Calculated properties

Calculations on the point defect Pd_{Sn} in gray tin (tin) (1 in 32) with r²SCAN yield an average DOS within approximately ±0.4 eV of the Fermi level of 0.243 states/eV per atom.

With GGA-PBEsol, we obtain for the point defect Bi_{Mn} (12-fold site) in tetramanganese nitride (Mn4N) (Pm-3m, No. 221) (12.5% Bi) (remark: doubtful) an average DOS within approximately ±0.4 eV of the Fermi level of 0.853 states/eV per atom, a spin polarisation near the Fermi level of 24.80 %, a net μ_spin per cell of 0.123 Bohr magnetons and a largest local magnetic moment (spin contribution) of 3.399 Bohr magnetons.

With HSE, we obtain for the neutral point defect V_{Ca} in calcium pyroantimonate (Ca2Sb2O7) (Fd-3m, No. 227) (44-atom cell) a calculated largest gap near EF of 2.129 eV, a calculated ε(lowest unoccupied) − ε(highest occupied) of 2.129 eV, a net μ_spin per cell of 2 Bohr magnetons and a largest local magnetic moment (spin contribution) of 0.888 Bohr magnetons. Measurements on undoped Ca2Sb2O7 (orthorhombic, Imma) find a band gap of 4.5 eV (powder, UV-vis diffuse reflectance).

Calculations on SrCaMg8Ge6 (strontium calcium magnesium germanide) (I4/mmm, No. 139) with r²SCAN yield an average DOS within approximately ±0.4 eV of the Fermi level of 0.146 states/eV per atom and an enthalpy of mixing ΔH_mix from the P4/mmm end members SrMg4Ge3 and CaMg4Ge3 of 1.034 meV per atom.

With r²SCAN+D3(BJ)-ATM, we obtain for the neutral point defect N_{C} in AgNCO (Cmcm, No. 63) (32-atom cell, from the pure elements) a formation energy of 1.37 eV.

With DD-RSH-CAM, we obtain for the point defect Cd_{Zn} in stannite-type CuZn2InS4 (25% Cd) a calculated largest gap near EF of 2.541 eV and a calculated ε(lowest unoccupied) − ε(highest occupied) of 2.541 eV.

With GGA-PBEsol, we obtain for intermetallic Ta2NbCo2Mo4 (C2/m, No. 12) a volume per atom of 15.0 Å3/atom.

With LDA, we obtain for the (100) intermetallic Co4Ni5 surface (I4/mmm, No. 139) (11.0 Å film) a vacuum work function of 4.55 eV.

Calculations on TaNO (I4_1md, No. 109) with OFR2 yield a volume per atom of 13.1 Å3/atom. In experiments on TaNO (P21/c), the volume is 10.76 Å³/atom (diffraction).

With HSE, we obtain for the neutral point defect V_{Ag} (site 3 of 5) in intermetallic Ag12InSn3 (P4/mmm, No. 123) (32-atom cell, from the pure elements) (remark: doubtful: it includes the strain energy of another functional's geometry) a formation energy of 0.66 eV.

With r²SCAN+D3(BJ), we obtain for a neutral O vacancy (site 1 of 2) in CdO (P63mc) (32-atom cell, O-rich) a formation energy of 2.70 eV.

With PET-OMAD-S (machine-learned potential), we obtain for the neutral point defect V_{Sb} in AgSnSb (silver tin antimonide) (F-43m, No. 216) (24-atom cell, from the pure elements) a formation energy of 0.75 eV.

With mBEEF, we obtain for a neutral P vacancy in Zr5Sb3P (P63/mcm) (36-atom cell) an average DOS within approximately ±0.4 eV of the Fermi level of 0.539 states/eV per atom.

Calculations on Sn substituting for Ga in MnGaGe (P4/nmm) (1 in 8) with r²SCAN yield an energy of substitution of 0.69 eV.

With HSE, we obtain for Ga3Al2As3PSb (C2) an average distance between P and its 4 nearest neighbours of 2.402 Å and an average distance between As and its 4 nearest neighbours of 2.469 Å.

Calculations on the neutral point defect V_{Ti} (site 3 of 4) in intermetallic Ti4Cu3Al (P4mm, No. 99) (32-atom cell) with HSE12s yield an average DOS within approximately ±0.4 eV of the Fermi level of 0.463 states/eV per atom.

Calculations on the (001) surface of Mg2Y6C (C2/m) (22.7 Å film) with GGA-PBEsol yield an avg. NN distance rNN of 2.592 Å, a slab thickness between the outermost nuclei of 20.28 Å and a minimum distance between any two atoms of 2.379 Å.

With PET-OMat-S (machine-learned potential), we obtain for intermetallic Hf3ZrCo2 (Pmc2_1, No. 26) a frequency of the lowest Γ-point optical mode (negative values denote imaginary frequencies) of 58.08 1/cm.

Calculations on Ca2MgSe3 (calcium magnesium selenide) (Immm, No. 71) with PET-OMat-S+D3(BJ) (machine-learned potential) yield a G_VRH of 36.00 GPa, a Young's modulus (Voigt–Reuss–Hill average) of 89.07 GPa, a Poisson's ratio (Hill) of 0.237, a longitudinal wave speed cL in a polycrystal of 5.106 km s⁻¹, a S-wave velocity of the polycrystalline material of 2.998 km s⁻¹ and a Debye temperature derived from elastic moduli of 345.0 K.

With HSE, we obtain for S substituting for N in V4CP2N (P-3m1) (1 in 4) an average DOS within approximately ±0.4 eV of the Fermi level of 0.306 states/eV per atom.

Calculations on the (100) surface plane of Sr2HfS4 (strontium hafnium sulfide) (Pbam, No. 55) (10.9 Å film) with GGA-PBEsol yield a specific surface energy of 0.87 J/m2.

Calculations on intermetallic Ni5Pt4 (I4/mmm, No. 139) with PET-OMat-S (machine-learned potential) yield a G_VRH of 80.97 GPa, a Young's modulus (Voigt–Reuss–Hill average) of 215.6 GPa, a c11 of 336.9 GPa, a c12 of 121.9 GPa, a c13 of 175.3 GPa and a c33 of 296.1 GPa.

With GGA-PBEsol, we obtain for the (11-20) surface plane of RbKAg2Te2 (rubidium potassium silver telluride) (P-3m1, No. 164) (11.8 Å film) a specific surface energy of 0.36 J/m2.

Calculations on intermetallic CrFe3Co4 (Fmm2, No. 42) with EV93 (remark: doubtful) yield an average DOS within approximately ±0.4 eV of the Fermi level of 1.262 states/eV per atom, a spin polarisation near the Fermi level of -12.74 % and a largest local magnetic moment (spin contribution) of 2.219 Bohr magnetons.

Calculations on the (11-20) surface plane of VCo2Si3 (vanadium cobalt silicide) (R3m, No. 160) (7.5 Å film) with r²SCAN-L yield an average DOS within approximately ±0.2 eV of the Fermi level of 0.655 states/eV per atom.

Calculations on the (11-20) intermetallic HfZrCu6 surface (R-3, No. 148) (11.1 Å film) with r²SCAN+D3(BJ)-ATM yield an average DOS within approximately ±0.2 eV of the Fermi level of 0.452 states/eV per atom.

Calculations on the point defect Rh_{Co} in intermetallic Zr3Co2PtAl3 (P-62m, No. 189) (1 in 6) with r²SCAN yield an energy of substitution of -1.26 eV.

Calculations on the (100) surface of orthorhombic LaYO3 (Pnma) (9.1 Å film) with HSE yield a calculated minimum direct band gap of 4.334 eV.

With r²SCAN, we obtain for HgZn2Se2Te (P3m1) a calculated minimum direct band gap of 0.426 eV.

Calculations on intermetallic Zr3FeCo2Ga3 (P-62m, No. 189) with MACE-MPA-0 (machine-learned potential) yield a bulk modulus B0 of 137 GPa.

With r²SCAN+SOC, we obtain for the point defect B_{C} (site 3 of 5) in Si6C5Ge (Pm, No. 6) (1 in 10) an average DOS within approximately ±0.4 eV of the Fermi level of 0.038 states/eV per atom.

With LDA, we obtain for Zn5HgSe6 (zinc mercury selenide) (P1, No. 1) (remark: doubtful: it includes the strain energy of another functional's geometry) an E_form of -0.41 eV atom⁻¹.